Calculated properties

ordered Ge0.25Si0.75O2 [C2], (001)-plane biaxial strain: +1.6%, cell clamped out of plane; LAK; calculated lowest direct band-gap energy E_dir: 5.560 eV
strontium copper oxide SrCu2O2 [I41/amd], under biaxial strain of +3% in the (001) plane; DFT-PBEsol; calculated lowest direct band-gap energy E_dir: 1.692 eV; vs measured: unstrained SrCu2O2 (tetragonal, I41/amd): band gap = 3.3 eV (direct)
ordered K0.5Cs0.5Cl0.5I0.5 [P4/mmm]; HSE06@PBE; calculated lowest direct band-gap energy E_dir: 4.941 eV
lanthanum yttrium oxide LaYO3 [R3c]; DFT-PBEsol (remark: doubtful); calculated lowest direct band-gap energy E_dir: 4.419 eV
tantalum oxide Ta2O5 [Cmmm], (001)-plane biaxial strain: +2.25%, cell clamped out of plane; DFT-PBE; calculated lowest direct band-gap energy E_dir: 2.784 eV; vs measured: unstrained Ta2O5 (Amm2): band gap = 4.0 eV (powder, diffuse reflectance)
bismuth gallium oxide BiGaO3 [R-3c]; HSE06@PBE; calculated lowest direct band-gap energy E_dir: 3.772 eV
SbNb2AsO10 [Pm], +3.6% biaxial strain in the (001) plane; DFT-r2SCAN (remark: doubtful: the gap is so narrow that the bands may be crossed or inverted); calculated lowest direct band-gap energy E_dir: 0.419 eV
LiInS2 [Pna21]; DFT-r2SCAN; calculated lowest direct band-gap energy E_dir: 2.651 eV; vs measured: band gap = 3.59 eV (298 K)
HfGeO4 [C2/m], on the lattice of HfTiO4; rSCAN; calculated lowest direct band-gap energy E_dir: 4.275 eV
PbSrHfSnO6 [P4/mmm]; optB88-vdW; calculated lowest direct band-gap energy E_dir: 2.503 eV
As2Ga3P [P3m1]; TPSS; calculated lowest direct band-gap energy E_dir: 0.989 eV
ordered PbS0.875Se0.125 [P2/m], under biaxial strain of +0.75% in the (001) plane; DFT-HSE06; calculated lowest direct band-gap energy E_dir: 0.858 eV
calcium yttrium tantalum oxide CaY2Ta2O9 [I4/mmm], at 4 gigapascals; DFT-PBEsol; calculated lowest direct band-gap energy E_dir: 2.164 eV
alpha-NaS; DFT (LDA); calculated lowest direct band-gap energy E_dir: 1.566 eV
CdZnCl2Br2 [Cm]; DFT-r2SCAN; calculated lowest direct band-gap energy E_dir: 3.825 eV
chalcopyrite CuInSe2 [I-42d], at 0.5 gigapascals; DFT-HSE06; calculated lowest direct band-gap energy E_dir: 0.639 eV; vs measured: CuInSe2 (I-42d) at ambient pressure: band gap = 1.0 eV
GeO6Si2 [C222], [010] axis strained uniaxially by +3%; LAK; calculated lowest direct band-gap energy E_dir: 5.042 eV
c-O2Zr; DFT-PBE; calculated lowest direct band-gap energy E_dir: 3.860 eV; vs measured: O2Zr (monoclinic, P21/c): smallest direct gap = 5.3 eV (electron energy loss spectroscopy)
ordered MoS1.5Se0.5, 2D form; AM05; calculated lowest direct band-gap energy E_dir: 1.740 eV
O3SiZn [Cm]; DFT-r2SCAN; calculated lowest direct band-gap energy E_dir: 1.373 eV
CO2 [P6222], at 9 gigapascals; r2SCAN+D3(BJ)-ATM; calculated lowest direct band-gap energy E_dir: 7.482 eV
In5GaAs6 [Cm], +4.5% shear strain between [001] and [010]; HSEsol (remark: doubtful: the gap is so narrow that the bands may be crossed or inverted); calculated lowest direct band-gap energy E_dir: 0.119 eV
ordered Al1.5Ga0.5O3 [R3]; revTPSS; calculated lowest direct band-gap energy E_dir: 5.051 eV; vs measured: Al1.5Ga0.5O3 (alloy, R-3c): band gap = 7.88 eV (film, XPS energy-loss onset)
zinc platinum fluoride ZnPtF6 [R-3], [11-20] axis strained uniaxially by +0.5%; HSE06@PBE; calculated lowest direct band-gap energy E_dir: 4.326 eV
BInN2 [P3m1]; HSE06@PBE; calculated lowest direct band-gap energy E_dir: 1.875 eV
In3GaTeSe3 [P3m1]; DFT-HSE06; calculated lowest direct band-gap energy E_dir: 0.797 eV
AlAs2B3N2 [Pmm2]; HSE06@PBE; calculated lowest direct band-gap energy E_dir: 1.703 eV
Y6InAlN8 [C2/m], +1.5% uniaxial strain along [100], other dimensions held; HSE06+D3(BJ)-ATM; calculated lowest direct band-gap energy E_dir: 1.767 eV
tetragonal BaO2 [I4/mmm]; GW (G0W0@PBEsol); calculated lowest direct band-gap energy E_dir: 3.987 eV
2H delafossite AlCuO2, under biaxial strain of +1% in the (0001) plane; DFT-HSE06; calculated lowest direct band-gap energy E_dir: 3.982 eV
MoO6Te [P4mm]; DFT-PBEsol; calculated lowest direct band-gap energy E_dir: 1.354 eV
ordered Ba0.5Sr0.5HfO3 [P4/mmm]; DFT-PBE; calculated lowest direct band-gap energy E_dir: 3.901 eV